Computed values

CsCuCdS₂ (#119) / r²SCAN+rVV10 (remark: without LO-TO splitting) / ω_max(Γ) 272 cm-1
NaAlS₂ (#122) / r2SCAN meta-GGA / atomic volume 23 Å^3/atom
LiMg2Zr (P4/mmm) / linear response in PBEsol / electron-phonon interaction constant λ 0.64
fluorite-type copper dialuminide / anisotropic Eliashberg theory in PBEsol / superconducting critical temperature T_c (anisotropic Migdal–Eliashberg) 0.0 K; vs experimental value: CuAl2 (CuAl2 type, I4/mcm): superconducting temperature 1.02 K
rock-salt SnP (Fm-3m) / r2SCAN meta-GGA / lowest Γ-point optical vibrational wavenumber 119 cm-1 / ω_max(Γ) without LO-TO splitting 119 cm-1
Rb₂GeI₂Br₂ (#42) / r2SCAN meta-GGA / ε_∞ (r2SCAN) 4.79
Ca₂HgN (#194) / r²SCAN+rVV10 / net magnetic moment μ 0.0 Bohr magnetons per atom
BaSrNH (#156) / r²SCAN+rVV10 / calculated E_g (direct) 1.95 eV
Ca₃SbH(BH₄)₂ (#4) / r2SCAN meta-GGA / calculated E_gap 2.1 eV
PbO (P4/nmm) / rev-vdW-DF2 / formation energy from the elements -1.2 eV atom⁻¹; vs experimental value: formation enthalpy -218.99 kJ/mol (α, red, tetragonal, 298.15 K)
KIr₂B₂ (#139) / r2SCAN meta-GGA / bulk resistivity at room temperature 27 micro-ohm cm
Sr₂TiGeO₆ (#123) / r2SCAN meta-GGA / formation energy from the elements -3.0 eV atom⁻¹
W₃P₂S₂ (#160) / r2SCAN meta-GGA / atomic volume 17 Å^3/atom
Hf₂NCl₂ (#164) / r²SCAN+rVV10 / crystallographic density D_x 8.49 g/cm3 / E_hull (compound itself excluded from the hull) 68 meV/atom / E_coh 6.04 eV atom⁻¹ / density of states at the Fermi energy 0.20 per eV per atom
Li₇Ba₂Zn (#44) / DFT (PBEsol) / crystallographic density D_x 2.40 g/cm3 / density of states at the Fermi energy 0.78 per eV per atom
B2 TiRu (Pm-3m) / isotropic Eliashberg theory in r²SCAN / T_c obtained from the isotropic Eliashberg equations with the r²SCAN functional 0.0 K; vs experimental value: superconducting temperature 1.07 K (B2)
NaScRhH₆ (#216) / isotropic Eliashberg theory in r²SCAN / isotropic Migdal–Eliashberg critical temperature 1.5 K
vacancy-ordered double perovskite rubidium hexachlorozirconate (#225) / r²SCAN+rVV10 / crystallographic density D_x 3.10 g/cm3 / E_hull (compound itself excluded from the hull) -133 meV/atom / E_coh 4.07 eV atom⁻¹; vs experimental value: density 2.94 g/cm³ (298 K)
sodium zirconium chloride (#14) / r2SCAN meta-GGA / calculated E_g (direct) 4.04 eV
BaNiH₃ (#221) / r2SCAN meta-GGA / atomic volume 11 Å^3/atom
Sb₁₂B₂O₂₁ (#1) / r²SCAN with independent particles and HSE06's gap, at 589 nm / birefringence at 589 nm (if below the direct band gap) 0.157 / refractive index at 589 nm (for photon energies below the direct gap) 2.12
1T-tantalum(IV) sulfide / r²SCAN, from the optical spectrum / plasma frequency of the conduction electrons 4.79 eV; vs experimental value: TaS2 (P63/mmc): plasma energy 2.98 eV (single crystal, in the basal plane, in-plane reflectivity)
Cs₂NiH₆ (#225) / the Bethe-Salpeter equation (on r²SCAN's bands) / lowest singlet exciton binding energy from the Bethe–Salpeter equation 2.693 eV / splitting between the lowest singlet and the lowest bright exciton 1753 meV / first bright exciton's total oscillator strength 5.41 per nm³ / ΔE_ST 402.9 meV
LiRu2Sn (Fm-3m) / r2SCAN meta-GGA / net magnetic moment μ 0.4 Bohr magnetons per atom